First-principles data

crystal	space group	case	theory	remark	result	experiment
hexagonal Ni3Ge (0001) surface	P63/mmc, hexagonal	non-spin-polarized	r2SCAN	-	surface formation energy 1.71 J/m²	-
Ba2La2Nd2Mg3HfTa2O18	P-3	-	r2SCAN	-	crystal density 7.42 g/cm³; decomposition energy ΔE_d (compound minus competing phases) 15 meV per atom	-
La4Si2O7S3	I41/amd	-	an optimally tuned hybrid (PBE-based, with a spin-orbit correction)	-	calculated E_g^dir − E_g (optimally tuned hybrid) 0.00 eV	-
trigonal WMo2Se2S4	P3m1, trigonal	-	HSE06+D3	-	heat of formation -0.85 eV per atom	-
MnCo2Ga4	P4/mmm	-	r2SCAN	-	heat of formation -0.19 eV per atom	-
tetragonal Tc5Si3 (112) surface	I4/mcm, tetragonal	-	r2SCAN	-	workfunction 4.70 eV	-
ZrOsSb	F-43m	-	r2SCAN, with independent particles	-	film extinction coefficient at 365 nm 2.14; refractive index n of the film at 365 nm 3.65	-
orthorhombic Au5CdSi	Cmcm, orthorhombic	-	r2SCAN	-	modulus of elasticity in shear 17 GPa; Young's modulus of elasticity 48 GPa	-
CoNiBe2	P4/mmm	-	r2SCAN	-	r2SCAN plasma frequency 5.62 eV; electrical resistivity of a square nanowire 8 nm wide at room temperature (r2SCAN) 15.1 μΩ-cm; Ziman resistivity ρ_e-ph at T = 77 K (r²SCAN) 0.40 μΩ-cm; Drude relaxation time at room temperature (r2SCAN) 31.3 fs; temperature coefficient of the phonon-limited resistivity at room temperature in r2SCAN 0.435 % per K; resistivity ratio of the least conductive to the most conductive direction at the r2SCAN level 1.36	-
LiTi3S4	P-3m1	-	r2SCAN	-	largest site-resolved magnetic moment 0.58 Bohr magnetons; net magnetization 0.00 T; unsigned degree of spin polarisation at E_F 0.00 %; energy of the lowest non-ferromagnetic order relative to the ferromagnetic state -6 meV per magnetic atom	-
orthorhombic NaGaSn3	Pnma, orthorhombic	-	HSE06+D3	-	calculated electronic band gap 0.10 eV	-
orthorhombic Cr3Al2Ge4	Fdd2, orthorhombic	double counting: fixed, bands: r2scan, kelvin: 600	r2SCAN+DMFT at 600 K with a fixed double counting, paramagnetic, with an assumed rate for phonons	-	ρ_DMFT(600 K) 272 μΩ-cm	-
X2-lutetium orthosilicate	-	-	r2SCAN	-	modulus of elasticity in shear 68 GPa; Young's modulus of elasticity 169 GPa	shear modulus 71 GPa (polycrystal, 295 K, impulse excitation), Young's modulus 176 GPa (polycrystal, 295 K, impulse excitation)
hexagonal Hf2TaN3	P63/mmc, hexagonal	-	r2SCAN	-	hyperbolic window width ΔE 0.00 eV; C* 0.0; L* value 85; a* 0.00; b* value 0.0; minimum ħω_p over polarizations 2.53 eV	-
ZnGa2SnAs4	I-4	temperature: 300	r2SCAN+rVV10	-	r2SCAN Boltzmann-transport lattice thermal conductivity κ_l along the best-conducting direction at room temperature 23.10 W/(m K); average lattice thermal conductivity κ_L at room temperature without isotope scattering (Boltzmann transport equation, r2SCAN) 23.05 W/(m K); 4-phonon to total scattering rate ratio for heat-carrying modes (phonon BTE, r2SCAN, 300 K) 9.4 %; phonon mean free path at 50% cumulative lattice thermal conductivity at room temperature (BTE, r2SCAN) 268.5 nm; κ_L along a at room temperature (BTE, r2SCAN) 23.10 W/(m K); κ_L along b at room temperature (r2SCAN, phonon BTE) 23.10 W/(m K)	-
rhombohedral InTaO3	R-3, rhombohedral	-	TASK	-	calculated energy difference ΔE_g between the smallest direct and fundamental band gaps in TASK 0.49 eV	-
tetragonal CuZn2GaS4	I-42m, tetragonal	temperature: 300	r2SCAN	-	lattice thermal conductivity along the c axis at room temperature (BTE, r2SCAN) 16.61 W/(m K)	-
GaSb(BO3)2	R-3	-	rev-vdW-DF2	-	calculated electronic band gap 3.39 eV	-
rhombohedral TaSi2P4	R3m, rhombohedral	-	optB86b-vdW	-	heat of formation -0.32 eV per atom	-
rhombohedral Mg2B2O	R-3m, rhombohedral	-	r2SCAN	-	modulus of elasticity in shear 113 GPa; Young's modulus of elasticity 273 GPa	-
trigonal KMoO2F	P3121, trigonal	-	LDA	-	K_0 165 GPa	-
Ca2Y3In3Te8	R-3m	-	r2SCAN	-	K_0 35 GPa	-
Cu2MgSiTe4	I-42m	-	r2SCAN+rVV10	-	cell volume per atom 27.4 A^3/atom	-
CuFe4AlS8	P-4	-	r2SCAN	-	calculated electronic band gap 0.00 eV	-
cubic Li12Mg5Al12	I-43m, cubic	-	r2SCAN, for the best-conducting or the mean polarisation	above a zero of ε1 at 1.16 eV that is too damped to count	energy of the first plasmon for the polarisation of highest conductivity or averaged over polarisations 12.61 eV	-
cubic Cs4CdGa12Sb6P4	I-43m, cubic	temperature: 300	r2SCAN	-	4-phonon to total scattering rate ratio for heat-carrying modes (phonon BTE, r2SCAN, 300 K) 6.6 %; phonon mean free path at 50% cumulative lattice thermal conductivity at room temperature (BTE, r2SCAN) 96.6 nm	-
tetragonal Zr2Al5Si	P4/mmm, tetragonal	-	r2SCAN	-	cell volume per atom 17.0 A^3/atom	-
monoclinic YTiRuO6	P21/c, monoclinic	-	r2SCAN	without LO-TO splitting	highest optical phonon frequency at Γ 802 cm^-1	-
hexagonal TiWC2	P63/mmc, hexagonal	-	PBEsol	-	modulus of elasticity in shear 233 GPa; Young's modulus of elasticity 569 GPa	-
hexagonal Mg2CoH6	P63mc, hexagonal	-	r2SCAN	the magnetic order is undecided	net magnetization 0.02 μ_B/atom	-
zinc-blende beryllia	-	-	DD-RSH-CAM	-	calculated energy by which the lowest direct gap exceeds the band gap with the DD-RSH-CAM functional 0.74 eV	-
α-Al2O3	R-3c	-	r2SCAN	-	net magnetization 0.00 μ_B/atom	-